DFT results

When YAuTe2 in R3m is calculated with HSE06+D3(BJ), the heat of formation is -0.78 eV per atom.
We ran LDA on MgAl2Se4 in I-42m and found that its lowest optical phonon frequency at Γ (imaginary shown as negative) is 86.09 1/cm, its one-third of the trace of the high-frequency dielectric tensor is 5.882, its long-wavelength refractive index n_∞ averaged over polarisation directions is 2.425 and its refractive index difference n_e − n_o is -0.079.
We ran RS-DDH on 2H-molybdenum(IV) telluride (+2% [11-20] uniaxial strain) and found that its computed energy gap is 1.00 eV. In experiments on unstrained MoTe2 (P63/mmc), the band gap is 1.0 eV (single crystal, resistivity versus temperature).
We ran AM05 on CrB-type niobium monoboride (under biaxial strain of -0.8% in the (001) plane) and found that its volume per atom is 11.0 Å³ per atom. As measured, unstrained NbB (Cmcm) has a volume of 11.39 Å³/atom (diffraction).
When GaCuIrMg in F-43m is calculated with BLYP, the density of states within about 0.2 eV of the Fermi energy is 0.401 states/eV per atom and the average Fermi velocity is 7.529 10⁵ m/s.
When Al2GaNP2 in Imm2 (at a pressure of 3 GPa) is calculated with r²SCAN0, the computed E_g^dir is 2.267 eV.
When rocksalt tantalum monocarbide (+3% [111] uniaxial strain) is calculated with optB88-vdW, the density of states within about 0.2 eV of the Fermi energy is 0.323 states/eV per atom, the average Fermi velocity is 9.265 10⁵ m/s and the applied uniaxial stress (σ > 0 for tension) is 13.06 GPa.
When CuBS2 in I-42d (under biaxial strain of +1% in the (110) plane) is calculated with LDA, the computed energy gap is 1.69 eV. In experiments on unstrained CuBS2 (I-42d), the band gap is 3.61 eV (powder, UV-Vis diffuse reflectance).
We ran OFR2 on NbWMo2 in P4/mmm and found that its density of states within about 0.2 eV of the Fermi energy is 0.478 states/eV per atom and its average Fermi velocity is 7.297 10⁵ m/s.
When Al4Mn3Fe in P4/mmm is calculated with r²SCAN, the density of states within about 0.2 eV of the Fermi energy is 0.615 states/eV per atom, the spin polarization P close to the Fermi level is -41.16 % and the maximum local spin moment is 2.946 μB.
When GaLaSe2 in P21 ((001) plane strained biaxially by +3%, remaining dimensions unchanged) is calculated with HSE, the lowest optical phonon frequency at Γ (imaginary shown as negative) is 54.89 1/cm.
We ran PET-OMAD-S (machine-learned potential) on MgCu2GeTeSe3 in Cm and found that its B_0 is 58 GPa.
We ran PET-OMAD-S (machine-learned potential) on SnMoS3Se in C2/m and found that its heat of formation is -0.45 eV per atom.
We ran r²SCAN on Pb2AlNbO6 in Fm-3m and found that its hole conductivity effective mass (directional harmonic mean) is 0.454 m_e.
We ran HSE on HfZr5Rh4Cu2 in I4mm (+1.5% biaxial strain in the (110) plane) and found that its density of states within about 0.4 eV of the Fermi energy is 0.622 states/eV per atom, its strain energy per atom is 2.097 meV/atom and its direction-averaged in-plane stress σ_ip (positive for tension) is 1.712 GPa.
We ran HSE on ScGaAu2O6 in P2/m and found that its computed energy gap is 2.61 eV.